Computed values

Kwant, on bands from HSE06 with spin-orbit coupling predicts that PtIn6Ge2O9 (space group Fm-3m) (donors: 10, acceptors: 10, bias: 0.3, permittivity: 8.38) (remark: with a chosen permittivity of 8.38) has a J_tunnel at 0.3 V reverse bias of -0.3 log₁₀ of A/cm². AMSET without the carriers' screening of phonons (r²SCAN's bands fitted to HSE06's, with spin-orbit coupling) predicts that ZrCu2Tl2Te4 (space group C222, no. 21) has an AMSET electron drift mobility at T = 900 K of 7 cm2/V·s, a peak n-type thermoelectric power factor S²σ at 900 K from AMSET of 6.4 μW/(cm K²), a Seebeck coefficient calculated with AMSET at 900 K and an electron concentration of 10¹⁹ cm⁻³ of -414 uV/K, a peak n-type ZT at 900 K with an assumed lattice thermal conductivity of 0.43, an electron mobility μ_e at 900 K along the second-highest-mobility axis (AMSET) of 6 cm2/V·s and a Fröhlich scattering rate for electrons in the pristine material at 900 K of 394.5 per ps. G0W0@r²SCAN predicts that rock-salt VC (space group Fm-3m) has a G0W0 quasiparticle lifetime of electrons 2 eV above the Fermi level of 2.9 fs, a G0W0 electron inelastic scattering length at 2 eV of 0.7 nm, a G0W0 electron inelastic scattering length at 5 eV of 0.9 nm, a G0W0 quasiparticle lifetime of holes 2 eV below the Fermi level of 6.3 fs and a hot-hole inelastic mean free path λ_h at 2 eV from one-shot GW of 4.4 nm. Boltzmann equation in r²SCAN+U gives Mg3NiO4 (space group Pm-3m) a coherence fraction κ_C/κ_L at 300 K (r2SCAN+U, BTE) of 2.00 % and a mean relative phonon linewidth at 300 K (BTE, r2SCAN+U) of 0.90 %. r²SCAN+rVV10 gives BiAuCa (space group P63mc, no. 186) a D_calc of 9.60 g/cm^3, a ΔE vs. competing phases of 39 meV/atom, an atomisation energy per atom of 3.59 eV per atom and an electronic DOS g(E_F) of 0.05 per eV per atom. r²SCAN+U predicts that Fe2Ba3O5 (space group Immm, no. 71) has a net magnetic moment μ of 0.0 Bohr magnetons per atom. r²SCAN, for the best-conducting or the mean polarisation predicts that Ga3PtLa (space group I-4m2, no. 119) (remark: above a zero of ε1 at 1.68 eV that is too damped to count) has an E_pl of the lowest plasmon mode (best-conducting or average polarization) of 14.04 eV. r2SCAN meta-GGA gives a (221)-oriented surface of A15 OsMo3 a surface energy γ of 3.3 J/m2. r²SCAN+rVV10 predicts that LiI (space group P63mc) has a volume of 32 Å³ per atom. Experiment gives LiI (Fm-3m) a volume of 27.00 Å³/atom (diffraction). perturbation theory (r²SCAN) predicts that Mg2HgS3 (space group Fdd2) has an ε_∞ (AMSET input) of 4.9. Meep, on r²SCAN gives FeMoB (space group Pnma, no. 62) an image contrast of the mask's dense lines of 92.5 % and a best focus (BF) difference between two pitches on the photomask of 7.8 nm. r2SCAN meta-GGA predicts that a (111)-oriented surface of ordered Hf0.5Ti0.5W2 (space group F-43m, no. 216) has a surface energy γ of 3.3 J/m2.